With DFT (LDA), we obtain for triclinic TiGeSi₂N₄O₂ [No. 1] a theoretical band gap of 2.56 eV.

Calculations on tetragonal CuH₂ [No. 136] with LAK yield an average DOS within approximately ±0.2 eV of the Fermi level of 0.154 states/eV per atom.

With DFT-PBEsol, we obtain for orthorhombic ZrHf₃O₈ [No. 71] (lattice parameters set to ZrTi₃O₈ values) a conduction-band effective mass of 0.67 mₑ.

With DFT-PBEsol, we obtain for orthorhombic Hf₂GeNbO₈ [No. 38] (lattice parameters set to Hf₂ZrNbO₈ values) an average DOS within approximately ±0.4 eV of the Fermi level of 0.111 states/eV per atom.

Calculations on hexagonal Gd₂NiP₂ [No. 194] with PBE+U yield a volume per atom of 19.8 Å^3/atom.

With GFN1-xTB (tight binding), we obtain for trigonal W₃TaS₄Se₄ [No. 156] (+1.6% equibiaxial strain in (0001)) an average DOS within approximately ±0.4 eV of the Fermi level of 0.276 states/eV per atom, an energy difference ΔE with respect to the unstrained lattice of 5.693 meV atom⁻¹ and an avg. in-plane stress (+ = tension) of 3.126 GPa.

With vdW-DF-cx, we obtain for rhombohedral AuAlNCl [No. 160] an average DOS within approximately ±0.2 eV of the Fermi level of 0.531 states/eV per atom and a mean magnitude of the group velocity on the Fermi surface of 2.225 10⁵ m/s.

With r²SCAN+rVV10, we obtain for monoclinic SnGe₄SeTe₄ [No. 8] (-1% equibiaxial strain in (100)) a unit-cell parameter a of 7.290 Å, a b of 4.136 Å, a lattice parameter c of 18.07 Å, a ρ of 6.133 g/cm^3, an avg. NN distance rNN of 2.803 Å and a shortest Ge–neighbor distance in the first coordination shell of 2.803 Å.

With DFT-PBE, we obtain for cubic CaCdCo₄O₈ [No. 216] (pressure: 20 GPa) a volume per atom of 9.8 Å^3/atom.

Calculations on tetragonal RbGeBr₂I [No. 123] (pressure: 8 GPa) with PET-MAD-S 1.6 (machine-learned potential) yield a volume per atom of 29.0 Å^3/atom.

Calculations on tetragonal ZrCoAs [No. 111] with SevenNet-0 (machine-learned potential) yield a frequency of the highest optical mode at Γ in the computed cell of 235.8 cm⁻¹ and a ΔE relative to the F4̄3m configuration of 279.0 meV atom⁻¹.

Calculations on rhombohedral LaYAl₂O₆ [No. 155] with DFT-r2SCAN yield a theoretical direct band gap of 5.218 eV.

With rev-vdW-DF2, we obtain for SnSi4C5 [P3m1] (remark: doubtful: it includes the strain energy of another functional's geometry) an E_form of 0.11 eV/atom.

Calculations on triclinic Nd₂Mn₆Rh₆P₇ [No. 2] with DFT-PBE yield a volume per atom of 14.1 Å^3/atom.

With PET-OMat-S (machine-learned potential), we obtain for tetragonal BaSrW₂O₈ [No. 82] (+1.5% equibiaxial strain in (001)) a volume per atom of 16.8 Å^3/atom.

With HSE03, we obtain for rhombohedral GST-124 [No. 160] (remark: doubtful: the step to a band edge, which was taken from another method's bands, may not hold here) a theoretical band gap of 0.26 eV.

With PBE+D3(BJ), we obtain for monoclinic PdPtSe₂ [No. 12] (lattice parameters set to PdPtTe₂ values) an avg. NN distance rNN of 2.505 Å and an average Se-site bond length (3 nearest neighbors) of 2.518 Å.

Calculations on hexagonal HgZn₂Te₃ [No. 186] with MACE-MPA-0 (machine-learned potential) yield a lowest zone-center optical phonon frequency (negative if imaginary) of 19.66 cm⁻¹.

With DFT-PBEsol, we obtain for rhombohedral yttrium monoaluminate [No. 155] (uniaxial strain ∥ [0001]: -3%) a volume per atom of 11.1 Å^3/atom. Experimentally, unstrained YAlO3 (P63/mmc) has a volume of 12.34 Å³/atom (diffraction).

With DFT-PBEsol, we obtain for α-MoB2 [P6/mmm] a volume per atom of 8.6 Å^3/atom. Measurements on it find a volume of 8.14 Å³/atom (diffraction).

With DFT-PBEsol, we obtain for monoclinic InGaSb₂ [No. 8] (+1.2% equibiaxial strain in (100)) a longest In bond length in the first coordination shell of 2.838 Å and a strain along the (100) plane normal of -0.701 %.

Calculations on zeta′-Au₅Sn with DFT-PBE yield an E_form of -0.05 eV/atom. In experiments on Au5Sn (R32), the formation enthalpy is -34.8 kJ/mol (ζ′, hcp).

With GFN1-xTB (tight binding), we obtain for monoclinic B₈N₇P [No. 8] (uniaxial strain ∥ [100]: -1.6%) an energy difference ΔE with respect to the unstrained lattice of 4.072 meV atom⁻¹ and a uniaxial stress (tension positive) of -12.54 GPa.

With PET-OMat-S (machine-learned potential), we obtain for triclinic CdHgZnTe₃ [No. 1] (Cm configuration, 71% heteroatomic pairs) a volume per atom of 34.1 Å^3/atom.

Calculations on hexagonal potassium nonachlorodimolybdate(III) [No. 194] with MACE-MPA-0+D3(BJ) (machine-learned potential) yield a volume per atom of 26.0 Å^3/atom. Measurements on K3Mo2Cl9 (P63/m) find a volume of 25.91 Å³/atom (diffraction).

With DFT-PBE, we obtain for monoclinic Pb₂YTaS₆ [No. 12] a volume per atom of 24.7 Å^3/atom.

Calculations on zinc-blende aluminium antimonide (under uniaxial strain of -2.4% in the [110] direction, other dimensions fixed) with DFT-HSE06 yield a theoretical band gap of 1.65 eV. When unstrained AlSb (zincblende, F-43m) is measured, the band gap is 1.6 eV (0 K).

Calculations on rhombohedral Li₂BiSbO₆ [No. 146] with DFT-PBEsol (remark: doubtful) yield a mh* (harmonic average over directions) of 3.425 mₑ.

Calculations on hexagonal MoReS₄ [No. 187] (pressure: 3 GPa) with rev-vdW-DF2 yield a volume per atom of 16.7 Å^3/atom.

Calculations on tetragonal lead zirconate titanate 50/50 [No. 99] with DFT-r2SCAN yield a ΔE (vs. Amm2 phase) of -7.55 meV atom⁻¹.

Calculations on monoclinic Sn₂GeSi₅ [No. 6] (+4.5% equibiaxial strain in (100)) with DFT-r2SCAN yield a volume per atom of 25.5 Å^3/atom.

With DFT-PBE, we obtain for orthorhombic titanium monosilicide [No. 65] an average DOS within approximately ±0.2 eV of the Fermi level of 0.581 states/eV per atom.